crystal	space group	system	theory	remark	result	measured
Hf3ZrO8	Pmm2	-1.5% biaxial strain in the (010) plane	r2SCAN+rVV10	-	cell volume per atom 10.8 Å^3/atom	-
SnHfSi2O8	Immm	-	RPBE	-	electron effective mass m* 0.30 m0	-
ordered CuGa0.5Al0.5O2	C2/m	-	MACE-MPA-0+D3(BJ) (machine-learned potential)	-	shear modulus (VRH average) 63.31 GPa; isotropic Young's modulus in the Voigt–Reuss–Hill (VRH) scheme 167.8 GPa; ν_H 0.325; longitudinal sound velocity v_l (polycrystalline) 6.590 km/s; S-wave velocity of the polycrystalline material 3.354 km/s; Debye temperature from elastic constants 509.2 K	-
Mo2WZrSe2Te6	Pm	-	DFT-PBE	-	mean density of states in a window of roughly ±0.4 eV centred on E_F 0.433 states/eV per atom	-
Sr2RuNbO6	I4/m	-0.5% biaxial strain in the (001) plane	DFT-PBEsol	-	cell volume per atom 12.3 Å^3/atom	-
ordered AlP0.25As0.5Sb0.25	Amm2	-	SevenNet-l3i5+D3(BJ) (machine-learned potential)	without LO-TO splitting	highest phonon wavenumber at q = 0 (without LO–TO splitting) 383 1/cm	-
Co5ZnO8	F-43m	-	PBE+U	-	lattice constant a 8.144 angstrom	-
fluorite HfH2	-	-	PET-OMat-S (machine-learned potential)	doubtful: the cell is unstable against strain in DFT	elastic stiffness coefficient c11 77.62 GPa; elastic stiffness coefficient c12 158.2 GPa; elastic stiffness coefficient c44 -18.06 GPa	-
ordered In0.5Ga0.5Se	I4/mcm	uniaxially strained by +2.4% along [100]	TASK	-	computed band-gap energy 0.24 eV	-
Zr2HfBa3O9	P4/mmm	-	DFT-r2SCAN	-	electron effective mass m* 0.53 m0	-
Li2CaSi	Fm-3m	-	MACE-MPA-0 (machine-learned potential)	-	cell volume per atom 18.1 Å^3/atom	-
K3Mo2Cl9	P63/mmc	+2.4% biaxial strain in the (0001) plane	DFT-PBE	-	cell volume per atom 29.1 Å^3/atom	unstrained K3Mo2Cl9 (P63/m): volume 25.91 Å³/atom (diffraction)
ordered Al0.5In0.5N	Cm	(001) in-plane biaxial strain of -0.75%	DFT-r2SCAN	-	longest In bond length in the first coordination shell 2.182 angstrom	-
SnZnO2	P2_1/m	-	DFT (LDA)	-	reciprocal of the direction-averaged inverse hole effective mass 1.216 m0	-
CuLaOSe	P4/nmm	(001) in-plane biaxial strain of +2%	WC	-	computed band-gap energy 1.31 eV	unstrained CuLaOSe (P4/nmm): band gap 2.82 eV
Pt2Si	Pnma	-	DFT-PBE	doubtful: it includes the strain energy of another functional's geometry	formation energy per atom -0.59 eV/atom	Pt2Si (I4/mmm): formation enthalpy -190 kJ/mol (298.15 K, calorimetry)
hexagonal WC	-	+3.6% [1-100]/[11-20] shear strain	rev-vdW-DF2	-	lowest zone-center optical phonon frequency (negative if imaginary) 585.3 1/cm	-
cubic MoC	-	-	DFT (LDA)	-	mean density of states in a window of roughly ±0.2 eV centred on E_F 0.641 states/eV per atom; average electron speed at the Fermi level 5.815 10⁵ m/s	-
Ga2CdS4	Fd-3m	uniaxially strained by -2.4% along [001]	MACE-MPA-0+D3(BJ) (machine-learned potential)	-	cell volume per atom 19.8 Å^3/atom	unstrained Ga2CdS4 (I-4): volume 22.37 Å³/atom (diffraction)
Zr2N2O	P2_1/m	(001) in-plane biaxial strain of -3%	PET-MAD-S 1.6 (machine-learned potential)	-	lowest zone-center optical phonon frequency (negative if imaginary) -109.1 1/cm	-
ordered InAs0.25P0.25Sb0.5	Pm	uniaxially strained by -2% along [100]	PET-OMAD-S (machine-learned potential)	-	strain energy per atom 1.387 meV per atom; uniaxial stress (+ tensile, − compressive) -0.692 GPa	-
Mg2C2O3Se3	C2	-	RPBE	-	formation energy per atom -0.90 eV/atom	-
ZnLiAgS2	I-4m2	-	DFT-PBEsol	-	formation energy per atom -0.47 eV/atom	-
AgCrS2	R3m	+2% biaxial strain in the (0001) plane	DFT-PBE	-	lowest zone-center optical phonon frequency (negative if imaginary) 30.11 1/cm	-
ordered ScIn0.5Ga0.5O3	R3	-	DFT-PBE	-	cell volume per atom 11.8 Å^3/atom	-
Bi2Pb2Se5	P-3m1	biaxially strained by +2% in the (0001) plane, cell otherwise fixed	LDA (VWN)	-	computed band-gap energy 0.33 eV	-
ordered Sn0.5Si2Ge1.5C	Cm	(001) in-plane biaxial strain of +2%	MACE-MPA-0 (machine-learned potential)	-	strain energy per atom 5.239 meV per atom; average in-plane normal stress (+ tensile, − compressive) 2.305 GPa	-
MgCr2O4	Fd-3m	-2.4% uniaxial strain along [111]	DFT-PBEsol	not the ground state	lattice constant a 8.303 angstrom; ρ 4.466 g/cm3; average nearest-neighbor distance 1.969 angstrom; shortest bond length from Mg to its first coordination sphere 1.951 angstrom; longest Mg bond length in the first coordination shell 1.972 angstrom; ⟨ε_⊥⟩ 0.697 %	unstrained MgCr2O4 (magnesiochromite (spinel), Fd-3m): density 4.39 g/cm³; unstrained MgCr2O4 (spinel, Fd-3m): a = 8.316 Å
CoRh	P-6m2	(0001) in-plane biaxial strain of -1%	DFT-PBEsol	-	total magnetic moment per atom 1.22 μB per atom	-
Mg2Zn2S3Se	P3m1	-	DFT-HSE06	-	computed band-gap energy 3.00 eV	-
MgSnN2	P3m1	on the lattice of MgGeN2	PBE+D3(BJ)	-	computed smallest valence-to-conduction band gap at the same k-point 0.312 eV	unstrained MgSnN2 (alloy, Fm-3m): band gap 2.3 eV
SnSi7C8	R3m	-	DFT-PBE	-	computed band-gap energy 0.62 eV	-